Computed values

Q: What does AM05 give for a Ta$_{V}^{×}$ center in TaV$_{2}$Mn$_{3}$ (P4/mmm) (calculated in a cell of 24 atoms)?
A: The density of states within about 0.4 eV of the Fermi level is 0.514 states/eV per atom.

Task: estimate the r2SCAN meta-GGA result for a Vac$_{Ti}^{×}$ center (4-fold site) in BaTi$_{4}$O$_{6}$ (P4/mmm) (33-atom cell, chemical potentials of the pure elements).
Answer: formation energy 2.89 eV

Task: estimate the HSE06 hybrid DFT result for a slab cut parallel to the (001) plane of CoCr$_{2}$Te$_{4}$ (≈12-Å-thick layer, indices in the ordered crystal's lattice basis).
Answer: net magnetic moment 1.03 μB/atom

Task: estimate the HSE06 hybrid DFT result for the (001) surface of CoNi2 (Immm) (11.0 Å film) (remark: doubtful: the cells may be in different spin or electronic states, so their differences needn't come from the stated change).
Answer: net magnetic moment 1.20 μB/atom

Task: estimate the HSE06 hybrid DFT result for the (010) surface of Ca2Zn3In (Cm) (9.1 Å film).
Answer: density of states within about 0.2 eV of the Fermi level 0.488 states/eV per atom

Q: What does HSE06 hybrid DFT give for La$_{2}$Al$_{2}$Se (R$\bar{3}$m)?
A: The calculated band gap is 0.00 eV.

Task: estimate the HSE06 hybrid DFT result for γ-Ni$_{2}$SiO$_{4}$.
Answer: largest spin moment on one atom 1.742 μB
In experiments on Ni2SiO4 (Pnma), the ordered moment is 2.03 μB (for Ni, 2 K, neutron powder diffraction).

Q: What does r2SCAN+D3(BJ)-ATM+SOC give for V$_{6}$Au(10$\bar{1}$0) surface (R$\bar{3}$) (6.4 Å thick film) (remark: doubtful: it includes the strain energy of another functional's geometry)?
A: The surface energy is 2.79 J/m2.

Task: estimate the HISS result for Pb substituting for Ba (6-fold site) in Ba3MoO6 (C2/m) (1 in 12).
Answer: calculated widest gap near the Fermi level 2.819 eV and calculated gap between filled and empty levels 2.819 eV

Q: What does r2SCAN meta-GGA give for Hf$_{4}$ZnAlN$_{2}$ (P$\bar{6}$m2)?
A: The density of states within about 0.2 eV of the Fermi level is 0.286 states/eV per atom.

Q: What does r2SCAN+SOC give for ScHfN(11$\bar{2}$0) surface (P3m1) (4.8 Å thick film) (remark: doubtful: it includes the strain energy of another functional's geometry)?
A: The surface energy is 2.06 J/m2.

Q: What does r2SCAN meta-GGA give for a Cu$_{Cd}$ center in ilmenite CdSnO$_{3}$ (R$\bar{3}$) (1 out of 8)?
A: The substitution energy is 2.41 eV.

Task: estimate the DD-r2SCANH result for a Vac$_{Te}^{×}$ center (site 4 of 6) in CsSiTe$_{3}$ (Cc) (calculated in a cell of 40 atoms).
Answer: calculated widest gap near the Fermi level 2.115 eV and calculated gap between filled and empty levels 2.115 eV

Q: What does r2SCAN+D3(BJ) give for a N$_{S}$ center (site 2 of 7) in Hf$_{2}$Nb$_{2}$S$_{7}$Te (Cm) (1 out of 14)?
A: The lattice constant a is 25.08 Å, the lattice constant b is 3.508 Å, the lattice constant c is 6.094 Å, the mean distance from the doped site to its 3 nearest neighbours is 2.039 Å and the change in volume per atom is -0.608 %.

Q: What does SevenNet-l3i5 (machine-learned potential) give for a Vac$_{Si}^{×}$ center in ZnSiO$_{3}$ (Pnma) (40-atom cell, chemical potentials of the pure elements) (remark: doubtful: the cells may differ in a second way, such as a distortion that only some of them made, so their differences needn't come from the stated change)?
A: The formation energy is 10.98 eV.

Task: estimate the SevenNet-l3i5 (machine-learned potential) result for Cr$_{8}$BC$_{3}$ (P422).
Answer: shear modulus (Hill average) 136.7 GPa, Young's modulus (Hill average) 355.5 GPa, highest zone-centre vibration of the computed cell 576.9 cm⁻¹, energy of mixing from Cr2B and Cr2C in the I4/mcm structure 7.219 meV/atom, Poisson's ratio (Hill average) 0.300 and longitudinal speed of sound in a polycrystal 8.263 km/s

Q: What does DFT (PBEsol) give for KNa$_{2}$VSe$_{4}$(100) surface (I$\bar{4}$2m) (3.7 Å thick film)?
A: The ionization energy is 5.42 eV.

Task: estimate the HSE06 hybrid DFT result for a Nb$_{Ti}$ center in MoSi2-type Ti$_{2}$Pd (1 out of 18).
Answer: substitution energy 0.52 eV

Q: What does r2SCAN meta-GGA give for Sc7TaAg4Zn4 (I4/mmm) (close pair)?
A: The density of states within about 0.4 eV of the Fermi level is 0.790 states/eV per atom and the interaction energy of the pair (negative for attraction) is -0.416 eV.

Task: estimate the r2SCAN+D3(BJ) result for a Vac$_{S}^{×}$ center (6-fold site) in BaLaAgS$_{3}$ (P2$_{1}$/m) (24-atom cell, chemical potentials of the pure elements).
Answer: formation energy 3.92 eV

Q: What does DFT (PBEsol) give for LaScPd$_{2}$(110) surface (P4/mmm) (4.8 Å thick film)?
A: The surface energy is 0.93 J/m2.

Task: estimate the HSE12s result for L-Mg$_{2}$NF.
Answer: calculated smallest direct gap 3.857 eV and median energy of the optical transitions 9.949 eV

Task: estimate the HSE06 hybrid DFT result for Ag$_{2}$SiTe$_{3}$ (Cmc2$_{1}$).
Answer: density 5.669 g/cm³, mean distance to the nearest neighbour 2.592 Å, lattice constant a 13.23 Å, lattice constant b 7.713 Å, lattice constant c 7.195 Å and mean distance from Si to its 4 nearest neighbours 2.539 Å

Task: estimate the r2SCAN meta-GGA result for ADP (H$_{6}$PNO$_{4}$) (I$\bar{4}$2d).
Answer: calculated widest gap near the Fermi level 6.285 eV and calculated gap between filled and empty levels 6.285 eV
In experiments on it, the optical gap is 6.8 eV (approximate one-photon absorption edge).